First-principles data

La2O2Te in I4/mmm, +2.25% uniaxial strain along [110]
functional: PET-OMat-S (machine-learned potential)
mean lattice thermal conductivity at 300 K: 5.480 W/(m K)
lattice thermal conductivity across the c axis at 300 K: 7.002 W/(m K)
lattice thermal conductivity along the c axis at 300 K: 2.437 W/(m K)
mean lattice thermal conductivity at 300 K with a single isotope of each element: 5.607 W/(m K)

Cu2AuSn2 in P3m1
functional: WC
density of states within about 0.2 eV of the Fermi level: 0.385 states/eV per atom

KAlSi in P-6m2, on the lattice of KGaSi
functional: DFT (r2SCAN)
theoretical smallest direct gap: 0.880 eV

K2RuO2Cl4 in I4/mmm
functional: DFT (r2SCAN)
highest zone-centre vibration of the computed cell: 910.5 cm⁻¹

ordered PbCdS1.5Te0.5 in Cm, -0.8% uniaxial strain along [010]
functional: hybrid DFT (HSE06)
longest distance from Te to its first shell of neighbours: 3.459 Å
mean transverse strain: 0.318 %

HfPtZn2 in Fm-3m
functional: HISS
volume: 15.4 Å³/atom

Nb4Mn in I4/m
functional: DFT (PBEsol)
volume: 16.1 Å³/atom

In3Al3NP5 in P3m1, at 4.5 GPa
functional: DFT-LDA
volume: 19.7 Å³/atom

ordered Ta0.25Nb0.75Cr2 in P-4m2
functional: DFT (PBEsol)
bulk modulus: 250 GPa

ordered Ga0.8Al0.2N in I-4m2, at 8 GPa
functional: DFT (PBEsol)
remark: without LO-TO splitting
highest zone-center phonon: 794 cm-1

Y2Ga in I4/mmm
functional: DFT (PBEsol)
volume: 25.4 Å³/atom

WRuNi2 in P4/mmm
functional: DFT (r2SCAN)
formation energy: -0.01 eV/atom

BeZnS2 in Cm
functional: PET-OMAD-S (machine-learned potential)
bulk modulus: 84 GPa

BaRh2Cu3 in P6/mmm
functional: hybrid DFT (HSE06)
remark: without LO-TO splitting
highest zone-center phonon: 230 cm-1

orthorhombic CuGeO3, +1% biaxial strain in the (001) plane
functional: MGGAC
remark: not the ground state
theoretical band gap: 1.47 eV
experiment: unstrained CuGeO3 (Pmma): optical gap 3.5 eV (roughly, at an unstated temperature, from the absorption edge)

CdHfN2 in R-3m, +1.6% biaxial strain in the (0001) plane
functional: DFT (r2SCAN)
lattice constant a: 3.338 Å
lattice constant c: 16.09 Å
density: 10.23 g/cm³
mean distance to the nearest neighbour: 2.293 Å
shortest distance from Cd to its first shell of neighbours: 2.477 Å
longest distance from Cd to its first shell of neighbours: 2.477 Å